DFT results

crystal & symmetry & system & method & volume per atom [Å³ per atom] & lab value \\
\hline
Bi3SbSi2O10 & P1 & - & DFT (PBEsol) & 13.7 & - \\
tetragonal Mn2ZrAs2 & I4/mmm & - & hybrid DFT (HSE06) & 17.4 & - \\
orthorhombic Ga3In3NPSb4 & Pmm2 & - & DFT (r2SCAN) & 26.6 & - \\
cubic ZnMgSi & F-43m & - & GAM & 17.7 & - \\
orthorhombic Nb & Fddd & (010) plane strained biaxially by +1.5% & hybrid DFT (HSE06) & 18.4 & unstrained Nb (Im-3m): volume = 18.07 Å³/atom (diffraction) \\
tetragonal SnZn2Se4 & I-4 & external pressure of 3 GPa & DFT (PBEsol) & 23.2 & - \\
tetragonal ordered Cs0.5Li0.5I & P4/nmm & -1.5% strain applied along the [001] axis & PET-OMat-S (machine-learned potential) & 42.8 & - \\
rhombohedral NbKO3 & R3m & -1.5% strain applied along the [1-100] axis & DFT (r2SCAN) & 13.0 & unstrained NbKO3 (P4mm): volume = 12.98 Å³/atom (diffraction) \\